First-principles data

AlRu₂Ti (space group P4/mmm)
functional: r2SCAN meta-GGA
mean density of states in a window of roughly ±0.2 eV centred on E_F: 0.598 states/eV per atom
⟨v_F⟩: 4.034 10⁵ m/s

Al₄CuRu (space group C2/m)
functional: HSE12s
mean density of states in a window of roughly ±0.2 eV centred on E_F: 0.159 states/eV per atom

AgPd₂La₂ (space group Cmmm)
functional: r2SCAN meta-GGA
mean density of states in a window of roughly ±0.2 eV centred on E_F: 0.648 states/eV per atom

Ag6ZnGa (space group P-6m2), at 6 GPa
functional: PBEsol+SOC
remark: doubtful: the k-mesh, or the interpolation on it, may be too coarse
mean density of states in a window of roughly ±0.2 eV centred on E_F: 0.280 states/eV per atom

FeSi₂ (space group I4/mmm)
functional: PBEsol+SOC
mean density of states in a window of roughly ±0.2 eV centred on E_F: 0.873 states/eV per atom
max. atomic spin moment m_s: 0.761 μB
largest absolute orbital contribution to an atom's magnetic moment: 0.017 μB

WIr (space group Cmmm), +4.5% shear strain between [001] and [100]
functional: MGGAC
mean density of states in a window of roughly ±0.2 eV centred on E_F: 0.714 states/eV per atom
⟨v_F⟩: 3.999 10⁵ m/s

hcp Ru (space group P63/mmc), +1.6% biaxial strain in the (0001) plane, other dimensions held
functional: MS-PBEl
mean density of states in a window of roughly ±0.2 eV centred on E_F: 0.786 states/eV per atom
⟨v_F⟩: 6.781 10⁵ m/s
energy difference ΔE with respect to the unstrained lattice: 16.33 meV/atom
⟨σ_∥⟩ (tension positive): 12.01 GPa

GaAg₂CuLa₄ (space group R-3m)
functional: r2SCAN meta-GGA
mean density of states in a window of roughly ±0.2 eV centred on E_F: 0.876 states/eV per atom

Au₄W (space group I4/m), uniaxial strain ε = -1% along [100]
functional: DFT-LDA
remark: doubtful: the average over energy may be far from the value at the Fermi level itself, and can even change the other way
mean density of states in a window of roughly ±0.2 eV centred on E_F: 0.975 states/eV per atom

La2Ni4InSi3 (space group P-4m2)
functional: DFT (PBEsol)
mean density of states in a window of roughly ±0.2 eV centred on E_F: 0.705 states/eV per atom

Ni₂LaAsN (space group Cmcm), sheared by +3% between the [001] and [010] axes
functional: LDA (VWN)
mean density of states in a window of roughly ±0.2 eV centred on E_F: 0.709 states/eV per atom

Pb₂PdAgPt₄ (space group C2/m), constrained to the Pt₄AgPdGe₂ lattice
functional: OFR2
mean density of states in a window of roughly ±0.2 eV centred on E_F: 0.326 states/eV per atom

GaAu₂CoSc₄ (space group R-3m)
functional: SG4
mean density of states in a window of roughly ±0.2 eV centred on E_F: 0.673 states/eV per atom

FeCuCaGe₂ (space group I-4m2), (001) in-plane biaxial strain of -2.4%
functional: optB88-vdW
remark: not the ground state
mean density of states in a window of roughly ±0.2 eV centred on E_F: 0.739 states/eV per atom
spin polarisation in the vicinity of the Fermi level: -24.61 %
max. atomic spin moment m_s: 1.743 μB

1T-NbS2 (space group P-3m1)
functional: r2SCAN meta-GGA
mean density of states in a window of roughly ±0.2 eV centred on E_F: 0.606 states/eV per atom
⟨v_F⟩: 4.476 10⁵ m/s

Ni₅FeAs (space group P4/mmm)
functional: DFT-LDA
mean density of states in a window of roughly ±0.2 eV centred on E_F: 0.543 states/eV per atom
spin polarisation in the vicinity of the Fermi level: -22.61 %
max. atomic spin moment m_s: 2.867 μB

Ga₃Zn₃Cu₂ (space group R32), constrained to the Ag₂Zn₃Ga₃ lattice
functional: HSE06 hybrid DFT
mean density of states in a window of roughly ±0.2 eV centred on E_F: 0.149 states/eV per atom

CoNi5 (space group P4/mmm), +1.5% biaxial strain in the (001) plane, other dimensions held
functional: r2SCAN meta-GGA
mean density of states in a window of roughly ±0.2 eV centred on E_F: 1.121 states/eV per atom
spin polarisation in the vicinity of the Fermi level: -76.53 %
max. atomic spin moment m_s: 1.971 μB
energy difference ΔE with respect to the unstrained lattice: 6.219 meV/atom
⟨σ_∥⟩ (tension positive): 6.674 GPa

Rh₄TiMg₃ (space group P4/mmm), uniaxial strain ε = +3.6% along [001]
functional: r2SCAN meta-GGA
mean density of states in a window of roughly ±0.2 eV centred on E_F: 0.366 states/eV per atom
uniaxial stress (tension positive): 5.353 GPa

Mg2RuAl (space group P63/mmc)
functional: WC
mean density of states in a window of roughly ±0.2 eV centred on E_F: 0.491 states/eV per atom

Cu₃Mo₄ (space group Fmmm)
functional: DFT (PBEsol)
mean density of states in a window of roughly ±0.2 eV centred on E_F: 0.620 states/eV per atom
shear modulus (VRH average): 51.47 GPa
VRH-averaged elastic modulus E: 143.6 GPa
Hill-averaged Poisson ratio: 0.395
longitudinal acoustic velocity (polycrystalline average): 5.454 km/s
transverse sound velocity v_t of the polycrystalline aggregate: 2.272 km/s

Al₅NiFe₄ (space group P4/mmm)
functional: DFT (PBEsol)
mean density of states in a window of roughly ±0.2 eV centred on E_F: 0.902 states/eV per atom
spin polarisation in the vicinity of the Fermi level: -60.31 %
max. atomic spin moment m_s: 0.747 μB
MCA energy (positive for easy-axis anisotropy): 0.006 meV/atom
magnetocrystalline anisotropy constant K (K > 0 for an easy axis): 0.090 MJ/m³
orbital magnetic moment of the most magnetic element: 0.035 μB

Nb₃Ta₄ (space group P6/mmm)
functional: vdW-DF-cx
mean density of states in a window of roughly ±0.2 eV centred on E_F: 1.027 states/eV per atom

Hf₃BN₂ (space group Immm)
functional: SOGGA
mean density of states in a window of roughly ±0.2 eV centred on E_F: 0.237 states/eV per atom

CuNd₂O₄ (space group I4/mmm), pressurized to 4.5 GPa
functional: r²SCAN-L
mean density of states in a window of roughly ±0.2 eV centred on E_F: 0.777 states/eV per atom
spin polarisation in the vicinity of the Fermi level: 89.33 %
max. atomic spin moment m_s: 2.685 μB
experiment: CuNd2O4 (I4/mmm) at ambient pressure: ordered moment 1.3 μB (for Nd, 0.4 K, neutron diffraction)

ordered YAs₀.₅Sb₀.₅ (space group P3m1)
functional: DFT (PBEsol)
mean density of states in a window of roughly ±0.2 eV centred on E_F: 0.183 states/eV per atom

AgPd₂Zn (space group Fm-3m), constrained to the MgPd₂Ag lattice
functional: OFR2
mean density of states in a window of roughly ±0.2 eV centred on E_F: 0.211 states/eV per atom
⟨v_F⟩: 8.754 10⁵ m/s

WV₂CrN₄ (space group P-6m2), uniaxial strain ε = -3% along [0001]
functional: r2SCAN meta-GGA
mean density of states in a window of roughly ±0.2 eV centred on E_F: 0.511 states/eV per atom
energy difference ΔE with respect to the unstrained lattice: 21.07 meV/atom
uniaxial stress (tension positive): -25.52 GPa

TaTi₄Ge₅ (space group P4/mmm)
functional: MVS
mean density of states in a window of roughly ±0.2 eV centred on E_F: 0.604 states/eV per atom

SnCo₄U (space group F-43m), uniaxial strain ε = +1% along [111]
functional: HISS
mean density of states in a window of roughly ±0.2 eV centred on E_F: 0.472 states/eV per atom
energy difference ΔE with respect to the unstrained lattice: 0.978 meV/atom
uniaxial stress (tension positive): 2.349 GPa

CoCr (space group P-6m2)
functional: DFT (PBEsol)
mean density of states in a window of roughly ±0.2 eV centred on E_F: 1.228 states/eV per atom
⟨v_F⟩: 3.046 10⁵ m/s
energy per atom referenced to the P4/mmm structure: 73.03 meV/atom

RhSc₂Mg (space group P4/mmm)
functional: vdW-DF3-opt2
remark: doubtful
mean density of states in a window of roughly ±0.2 eV centred on E_F: 0.832 states/eV per atom
⟨v_F⟩: 2.740 10⁵ m/s